Simulation summary

Formula & Space group & Case & Functional & Remark & Result & measured \\
\hline
MoRuN$_{2}$ & P3m1 & under 10 GPa pressure & PET-OMAD-S (machine-learned potential) & - & volume per atom 9.5 Å^3/atom & - \\
TiO$_{2}$ & P3$_{1}$21 & - & PBE & - & volume per atom 19.1 Å^3/atom & TiO2 (P42/mnm): volume = 10.41 Å³/atom (diffraction) \\
Ge$_{5}$C$_{3}$ & Pm & under 3 GPa pressure & PBEsol & - & density of states within about 0.2 eV of the Fermi energy 0.297 states/eV per atom & - \\
PtIrSi$_{2}$ & Pmn2$_{1}$ & - & PBE & doubtful: it includes the strain energy of another functional's geometry & formation energy from the elements -0.72 eV/atom & - \\
Ti$_{5}$RuAl$_{10}$ & P4mm & - & PET-OMat-S (machine-learned potential) & - & volume per atom 15.7 Å^3/atom & - \\
Pb$_{2}$SnSeTe$_{2}$ & Imm2 & - & PBEsol0 & - & calculated smallest direct gap 1.097 eV & - \\
HfTiN2 & C2 & - & MS2 & - & calculated E$_{g}$ 0.00 eV & - \\
B20 CoSi & P213 & - & LDA & - & Hill-averaged shear modulus G$_{H}$ 136.3 GPa; isotropic Young's modulus in the Voigt–Reuss–Hill (VRH) scheme 347.5 GPa; c$_{11}$ 435.9 GPa; c$_{12}$ 168.0 GPa; c$_{44}$ 137.9 GPa; Poisson's ratio (Voigt–Reuss–Hill average) 0.275 & C11 = 345.3 GPa (single crystal, 300 K), C12 = 131.3 GPa (single crystal, 300 K), C44 = 115.9 GPa (single crystal, 300 K) \\
Cd$_{3}$S$_{2}$Se & I$\bar{4}$m2 & - & PET-OMat-S (machine-learned potential) & - & volume per atom 27.4 Å^3/atom & - \\
ordered InGa$_{0.5}$Al$_{0.5}$Se$_{3}$ & P$\bar{6}$m2 & under 1 GPa pressure & PBEsol & - & a 4.150 angstrom; c 16.05 angstrom; ρ 5.552 g/cm3; average nearest-neighbor distance ⟨d$_{NN}$⟩ 2.552 angstrom; minimum first-shell distance around In 2.779 angstrom; longest center-to-vertex distance in the In coordination polyhedron 2.789 angstrom & - \\
SnO$_{2}$ & P6$_{2}$22 & - & PET-OMAD-S (machine-learned potential) & - & volume per atom 22.5 Å^3/atom & SnO2 (P42/mnm): volume = 11.91 Å³/atom (diffraction) \\
gamma-Si$_{3}$N$_{4}$ & Fd$\bar{3}$m & - & PET-OMat-S+D3(BJ) (machine-learned potential) & - & volume per atom 8.3 Å^3/atom & Si3N4 (P63/m): volume = 10.39 Å³/atom (200 K, diffraction) \\
PbZrO3 & Amm2 & at 1.5 GPa & PBE & - & volume per atom 14.8 Å^3/atom & PbZrO3 (Amm2) at ambient pressure: volume = 14.36 Å³/atom (diffraction) \\
SnSSe & P2/m & +2% uniaxial strain parallel to [001] & B3PW91 & - & calculated smallest direct gap 2.004 eV & - \\
K$_{2}$AgSbI$_{6}$ & Fm$\bar{3}$m & under 2 GPa pressure & HSE06@PBE & - & calculated E$_{g}$ 0.67 eV & - \\
orthorhombic BaTiO$_{3}$ & - & - & PET-MAD-S 1.6 (machine-learned potential) & - & volume per atom 13.0 Å^3/atom & volume = 12.87 Å³/atom (diffraction) \\
InGa$_{2}$As$_{2}$Sb & P3m1 & +1.2% uniaxial strain parallel to [1$\bar{1}$00] & MACE-MPA-0 (machine-learned potential) & - & energy relative to the unstrained structure 0.633 meV per atom; uniaxial tensile stress (negative in compression) 0.613 GPa & - \\
ordered Ga$_{0.2}$Al$_{0.8}$P$_{0.6}$As$_{0.4}$ & Imm2 & - & PBE & - & longest center-to-vertex distance in the P coordination polyhedron 2.403 angstrom & - \\
Sc$_{2}$Te$_{3}$ & - & nanosheet & HSE06 & - & calculated smallest direct gap 1.907 eV & - \\
KLaTa$_{2}$O$_{6}$ & P4/mmm & - & MACE-MPA-0 (machine-learned potential) & - & volume per atom 13.3 Å^3/atom & - \\
CoNiAsI & P3m1 & - & LDA & - & density of states within about 0.2 eV of the Fermi energy 0.863 states/eV per atom; mean carrier speed at the Fermi energy 3.086 10⁵ m/s & - \\
ordered Ba$_{0.5}$Ca$_{0.5}$TiO$_{3}$ & P4/mmm & biaxially strained by +1.5% in the (001) plane & PET-MAD-S 1.6+D3(BJ) (machine-learned potential) & without LO-TO splitting & maximum zone-center phonon frequency (no LO-TO splitting) 790 cm⁻¹ & - \\
B20 NiSi & P2$_{1}$3 & - & SevenNet-l3i5 (machine-learned potential) & - & volume per atom 11.5 Å^3/atom & NiSi (Pnma): volume = 12.09 Å³/atom (diffraction) \\
ordered Mg$_{0.5}$Zn$_{0.5}$GeO$_{3}$ & R3 & - & rigid-ion Morse (force field) & - & Hill-averaged shear modulus G$_{H}$ 89.70 GPa; isotropic Young's modulus in the Voigt–Reuss–Hill (VRH) scheme 232.4 GPa; c$_{11}$ 383.4 GPa; c$_{12}$ 147.9 GPa; c$_{13}$ 88.80 GPa; c$_{33}$ 309.1 GPa & - \\
Na$_{2}$Mg$_{2}$CS & P4mm & - & HSE06@PBE & - & calculated smallest direct gap 1.633 eV & - \\
TaAs & Fm-3m & - & PBE & - & compression modulus 156 GPa & - \\
Pd4B3 & C2/c & - & PBEsol & - & Pd-site bond length averaged over the 5 nearest neighbours 2.270 angstrom & - \\
La$_{2}$YScO$_{6}$ & Pm & - & MS2 & doubtful & hole effective mass (harmonic mean over directions) 2.638 m₀ & - \\
AgCu$_{2}$Ge & Pm & -4.5% uniaxial strain parallel to [010] & r2SCAN & - & calculated E$_{g}$ 0.00 eV & - \\
NbReS$_{4}$ & - & nanosheet & PBE & - & electron affinity χ 4.49 eV & - \\
Zn2Ga2C3 & R3m & - & PET-OMat-S (machine-learned potential) & - & Hill-averaged shear modulus G$_{H}$ 42.05 GPa; isotropic Young's modulus in the Voigt–Reuss–Hill (VRH) scheme 113.2 GPa; c$_{11}$ 184.1 GPa; c$_{12}$ 111.7 GPa; c$_{13}$ 84.67 GPa; c$_{33}$ 178.0 GPa & - \\
reidite (ZrSiO$_{4}$) & - & biaxially strained by -1% in the (001) plane & PBE & - & volume per atom 10.0 Å^3/atom & unstrained ZrSiO4 (I41/a): volume = 10.09 Å³/atom (diffraction) \\